First-principles data

Formula  Space group  Case  experimental value  Theory  Remark  Result
CaSc2Si2  P4mm  -  -  GW (G0W0 from PBE)  -  calculated minimum direct band gap 1.014 eV
InGa4AlN6  P3m1  -  -  mBJ  -  electron effective mass 0.26 mₑ
TaSnTe4  P2/m  -  -  rev-vdW-DF2  -  lowest zone-centre optic mode frequency (negative when imaginary) 24.21 cm^-1
ZrSi3O8  P3  -  -  TPSS  -  calculated VBM–CBM gap 5.54 eV
Sc3GaO6  R3  -  -  PBE0  -  calculated minimum direct band gap 6.740 eV
ordered BaTi0.5Hf0.5O3  P4/mmm  at 4 GPa  BaTi0.5Hf0.5O3 (alloy, amorphous): optical gap = 4.6 eV (film, spectroscopic ellipsometry)  DFT-PBEsol  -  calculated VBM–CBM gap 1.84 eV
half-Heusler TiCoSb  F-43m  -  highest zone-centre phonon = 264 cm⁻¹ (half-Heusler, 300 K, Raman spectroscopy)  rev-vdW-DF2  without LO-TO splitting  highest phonon wavenumber at q = 0 (without LO–TO splitting) 253 cm^-1
Ta2Nb4AsP5  Cm  -  -  DFT (LDA)  -  calculated VBM–CBM gap 0.00 eV